formula  symmetry  system  functional  atomic volume [Å³/atom]  observed
NaYV2O6  Pmn2_1  -  PBE+U  11.1  -
ordered Ge0.2Si0.8C  R3m  P = 1 GPa  LDA  11.1  -
Sr2BiTaO6  Pmm2  at 4 GPa  r2SCAN  15.9  -
CuPt-ordered Ga2AsSb  R3m  -  PET-OMAD-S (machine-learned potential)  25.6  -
Li2TaPO6  P4/m  -  SevenNet-l3i5 (machine-learned potential)  9.7  -
carbon (C)  Fd-3m  -  vdW-DF2  6.1  volume = 5.67 Å³/atom (283 K, diffraction)
BaPbSn2Se6  P4/mmm  -  PBEsol  28.8  -
RbCaInP2  P-4m2  (001) in-plane biaxial strain of -1.2%  MACE-MPA-0 (machine-learned potential)  33.8  -
potassium tetrafluoroargentate(II) (K2AgF4)  C2/m  -  optB88-vdW  16.7  K2AgF4 (Cmce): volume = 17.95 Å³/atom (200 K, diffraction)
CdSn2MgO4  Pmm2  at 6 GPa  PBE+D3(BJ)  14.6  -
BiSc6InN8  C2/m  -  PBEsol  12.0  -
Hf2CN  R-3m  +0.5% [100] uniaxial strain  CHGNet 0.3.0 (machine-learned potential)  12.1  -